DFT results

compound  space group  case  theory  remark  result  measured
monoclinic Mg2Hf2AsP3  Pm, No. 6  at 3 GPa  HSE06  -  D(E) averaged from about 0.2 eV below to about 0.2 eV above E_F 0.104 states/eV per atom  -
tetragonal MgZnSn2As4  I-4, No. 82  +1% biaxial strain in the (100) plane  PET-OMat-S (machine-learned potential)  -  lowest zone-centre optic mode frequency (negative when imaginary) 58.94 cm^-1  -
rhombohedral FrBiBr6  R-3, No. 148  -  r2SCAN  -  cell volume per atom 37.4 Å3/atom  -
hexagonal Hf4GeC2P  P-6m2, No. 187  -  PBEsol  -  cell volume per atom 15.2 Å3/atom  -
L12 Pt3Sn  -  +2% biaxial strain in the (001) plane, other dimensions held  r²SCAN+SOC  -  D(E) averaged from about 0.2 eV below to about 0.2 eV above E_F 0.333 states/eV per atom; Fermi-surface average of v_F 2.541 10⁵ m/s; ΔE vs. the undeformed cell 18.02 meV per atom; ⟨σ_∥⟩ (tension positive) 8.435 GPa  -
tetragonal LaNiZnGa2  I-4m2, No. 119  -  r2SCAN  -  formation enthalpy -0.53 eV per atom  -
orthorhombic SiTe  Cmc2_1, No. 36  -1% biaxial strain in the (010) plane  evGW@r²SCAN  -  calculated band-gap energy 1.24 eV  unstrained SiTe (amorphous): optical gap = 1.24 eV (mobility edge to mobility edge transition, pump-probe reflectivity)
tetragonal La2AuSb  P4/mmm, No. 123  -  PBEsol  -  cell volume per atom 27.5 Å3/atom  -
monoclinic Ba2Sb2Se5  P2_1/c, No. 14  -  HSE06  -  calculated minimum vertical band gap 1.906 eV  -
cubic GeSi5N8  F-43m, No. 216  +1.6% uniaxial strain along [111]  PET-OMat-S (machine-learned potential)  -  cell volume per atom 8.8 Å3/atom  -
rhombohedral Zr2VFe3  R-3m, No. 166  at 4 GPa  MACE-MPA-0 (machine-learned potential)  without LO-TO splitting  highest-frequency Γ mode without LO–TO splitting 300 cm^-1  -
monoclinic Mg3Zn3SSe2Te3  Pm, No. 6  -  LDA  -  formation enthalpy -0.74 eV per atom  -
CrB-type YGe  Cmcm, No. 63  -  optB88-vdW  -  D(E) averaged from about 0.2 eV below to about 0.2 eV above E_F 0.530 states/eV per atom; Fermi-surface average of v_F 4.405 10⁵ m/s  -
monoclinic V4C3  C2/m, No. 12  -  r²SCAN+SOC  -  D(E) averaged from about 0.2 eV below to about 0.2 eV above E_F 0.553 states/eV per atom  -
Y2C electride  R-3m  -  HSE06  -  D(E) averaged from about 0.2 eV below to about 0.2 eV above E_F 0.567 states/eV per atom; Fermi-surface average of v_F 2.235 10⁵ m/s  -
trigonal SnPtS2Se2  P-3m1, No. 164  -1% biaxial strain in the (0001) plane  rev-vdW-DF2  -  cell volume per atom 22.4 Å3/atom  -
rhombohedral Mg2Cd3S5  R-3m, No. 166  on the lattice of Mg2Pb3S5  PET-OMat-S (machine-learned potential)  without LO-TO splitting  highest-frequency Γ mode without LO–TO splitting 292 cm^-1  -
tetragonal Nb2Mo2V3CrC4  I4mm, No. 107  -  rVV10  doubtful: it includes the strain energy of another functional's geometry  ΔE_mix vs. P4mm NbMoCr2C2 and P4mm NbMoV2C2 -12.70 meV per atom  -
orthorhombic GaAl2Sb3  Pmn2_1, No. 31  -  rVV10  -  calculated band-gap energy 0.74 eV  -
zinc-blende AlSb  -  -2.4% biaxial strain in the (001) plane  PBEsol  without LO-TO splitting  highest-frequency Γ mode without LO–TO splitting 324 cm^-1  unstrained AlSb (F-43m): highest zone-centre phonon = 319 cm⁻¹ (infrared reststrahlen reflectivity)
tetragonal KHCl2  I4/mcm, No. 140  -  PBEsol  -  static relative permittivity 7.5  -
InAl5  P4/mmm  -  N12  -  cell volume per atom 17.5 Å3/atom  -
hexagonal Ta3ZrN4  P-6m2, No. 187  -  HSE06  -  calculated band-gap energy 0.00 eV  -
tetragonal AuZnAl4  I4_1/amd, No. 141  -  PBEsol  -  resistivity ρ at 300 K 7.7 μΩ·cm  -
hexagonal TiPdSn  P6_3/mmc, No. 194  -  PBEsol  -  formation enthalpy -0.59 eV per atom  -
orthorhombic SeO2  Pmc2_1, No. 26  +1% uniaxial strain along [010]  rVV10  doubtful: it relaxed to a cell whose proportions differ from the given one's by over 8%  lowest zone-centre optic mode frequency (negative when imaginary) 28.83 cm^-1  -
cubic MgK2ZnF6  Fm-3m, No. 225  -  GAM  -  G_H 37.79 GPa; polycrystalline Young's modulus (Hill) 96.00 GPa; elastic stiffness constant C11 118.4 GPa; elastic stiffness constant C12 45.24 GPa; elastic stiffness constant C44 38.61 GPa  -
tetragonal ScW2Al4  I4/mmm, No. 139  -  HSE06  -  lowest zone-centre optic mode frequency (negative when imaginary) 115.2 cm^-1  -
tetragonal Rb2SeBr4  I4/mmm, No. 139  +2% biaxial strain in the (110) plane  PBEsol+D3(BJ)  -  calculated minimum vertical band gap 1.765 eV  -
orthorhombic PbSi3CGe3  Pmm2, No. 25  -  HSEsol  -  cell volume per atom 19.8 Å3/atom  -
orthorhombic MgS2  Pnnm, No. 58  -  PET-OMAD-S (machine-learned potential)  -  cell volume per atom 19.0 Å3/atom  -
NaTi2BiO6  R3  -  r²SCAN+D3(BJ)-ATM  -  static relative permittivity 76.8  Bi0.5Na0.5TiO3 (alloy, rhombohedral perovskite, R3c): static permittivity = 525 (ceramic, at 1 MHz)